DFT results

With DFT-LDA, we obtain for FKN₂W [P4/mmm] a calculated band-gap energy of 0.00 eV. Calculations on ScAl3N4 [Pm-3m] (at 8 GPa) with GGA-PBE yield a lowest ω_opt(Γ) (< 0 if imaginary) of 259.4 cm⁻¹, an average ε∞ of 6.507, a n_avg (long-wavelength limit, mean over directions) of 2.551 and a double refraction (ne − no) of 0.000. With GGA-PBEsol, we obtain for zirconium nitride fluoride [P4̄3m] a relative energy E_rel (reference: F4̄3m ordering) of -123.8 meV/atom. Calculations on SSeW [P3̄m1] (-0.75% uniaxial strain along [11-20]) with optB88-vdW (remark: without LO-TO splitting) yield an ω_max(Γ) of 414 cm⁻¹. When SSeW (P3m1) is measured, the highest zone-centre phonon is 422 cm⁻¹ (film, 1 layer, 10 K, Raman). Calculations on AlInO₃ [R3c] (-0.5% biaxial strain in the (10-10) plane) with DFT-LDA yield an electron effective mass of 0.28 mₑ. With GGA-PBE, we obtain for LuAlTa2Se8 [Cm] a calculated band-gap energy of 0.53 eV. Calculations on Al₂GaInO₆ [R3] (-3.6% biaxial strain in the (0001) plane) with GGA-PBEsol yield an atomic volume of 9.3 Å³ per atom. With GGA-PBEsol, we obtain for fluorite-type lead(II) fluoride (-1.2% biaxial strain in the (001) plane) an electron effective mass of 0.69 mₑ. Calculations on CsReS₄ [I4₁/amd] with GGA-PBEsol (remark: doubtful: it includes the strain energy of another functional's geometry) yield an E_form of -0.54 eV atom⁻¹. Calculations on an atomically thin sheet of BiLaOS₂ (-1.6% biaxial strain in its plane) with HSE06@PBE yield an electron affinity (EA) of 4.12 eV. With RPBE, we obtain for LiAg2Sn [Fm-3m] (on the lattice of LiPd2Sn) an electronic density of states near the Fermi level (within about 0.2 eV) of 0.215 states/eV per atom and an average electron speed at the Fermi level of 12.69 10⁵ m/s. Calculations on ordered ZnS₀.₅Te₀.₅ [R3m] (-0.8% biaxial strain in the (0001) plane) with GGA-PBEsol yield a lowest ω_opt(Γ) (< 0 if imaginary) of 50.43 cm⁻¹. Calculations on Ga₅SbSe₂Te₇ [P3m1] with DFT-LDA (remark: doubtful: it includes the strain energy of another functional's geometry) yield an E_form of -0.19 eV atom⁻¹. Calculations on titanium(IV) chloride [P2/c] (on the lattice of HfCl4) with vdW-DF-cx yield a calculated band-gap energy of 2.39 eV. Calculations on lead metavanadate [C2/m] (+0.5% biaxial strain in the (001) plane) with rev-vdW-DF2 yield an atomic volume of 14.3 Å³ per atom. Calculations on CoGe₂Ni [P2₁] with r²SCAN yield an electronic density of states near the Fermi level (within about 0.2 eV) of 0.467 states/eV per atom. Calculations on GaInNSb [Pmm2] with rev-vdW-DF2 yield an E_form of 0.09 eV atom⁻¹. Calculations on Cu₂InO₄Sc [C2/m] (+3% biaxial strain in the (010) plane, other dimensions held) with r²SCAN (remark: doubtful) yield a hole effective mass (harmonic mean over directions) of 4.069 mₑ. With SevenNet-l3i5+D3(BJ) (machine-learned potential), we obtain for Cd₃In₂O₈Sn [Cm] an atomic volume of 14.6 Å³ per atom. With GW (G0W0@PBE), we obtain for C₃Sn [P4̄m2] a calculated band-gap energy of 0.72 eV. With r2SCAN+D4, we obtain for bismuth disulfide [C2/m] an E_form of -0.43 eV atom⁻¹. Calculations on BClN₂Zr [I4̄m2] with GGA-PBEsol (remark: without LO-TO splitting) yield an ω_max(Γ) of 1638 cm⁻¹. With GGA-PBEsol, we obtain for matlockite-type SrFCl [P4/nmm] (+2.4% biaxial strain in the (001) plane, other dimensions held) an elastic strain energy of 7.020 meV/atom and a mean in-plane stress σ∥ (positive = tensile) of 2.573 GPa. Calculations on ordered Ge₀.₃₇₅Si₀.₆₂₅ [Cm] (-0.75% uniaxial strain along [100]) with PET-OMat-S (machine-learned potential) yield an atomic volume of 21.4 Å³ per atom. Calculations on ZrO2 [Pca21] with r2SCAN+rVV10 yield a ΔE vs. fluorite phase of -34.23 meV/atom. Calculations on L12 AgAu3 [Pm-3m] with r²SCAN yield an average electron speed at the Fermi level of 10.71 10⁵ m/s. With r²SCAN, we obtain for ordered Ta₀.₅Nb₀.₅P [P6̄m2] an atomic volume of 15.9 Å³ per atom. With SCAN, we obtain for AuInP₂ [P4̄m2] a calculated band-gap energy of 0.00 eV. With SevenNet-0+D3(BJ) (machine-learned potential), we obtain for Al₂O₆SrTi [R32] an atomic volume of 10.2 Å³ per atom. Calculations on AgAu [Pm] (+1.5% shear strain between [010] and [001]) with GGA-PBEsol yield an electronic density of states near the Fermi level (within about 0.2 eV) of 0.258 states/eV per atom, an elastic strain energy of 0.318 meV/atom and a shearing stress (τ) of 0.392 GPa. With rev-vdW-DF2, we obtain for Se₃Te₅V₂W₂ [P3m1] (spins alternating (0001) planes) an electronic density of states near the Fermi level (within about 0.4 eV) of 0.396 states/eV per atom, a highest spin moment of any atom of 0.809 μ_B and an energy relative to the solution obtained from ferromagnetic initial spins of 0.04 meV per V atom. With DFT-LDA, we obtain for CdO₂Sn [P4/nmm] a hole effective mass (harmonic mean over directions) of 0.637 mₑ.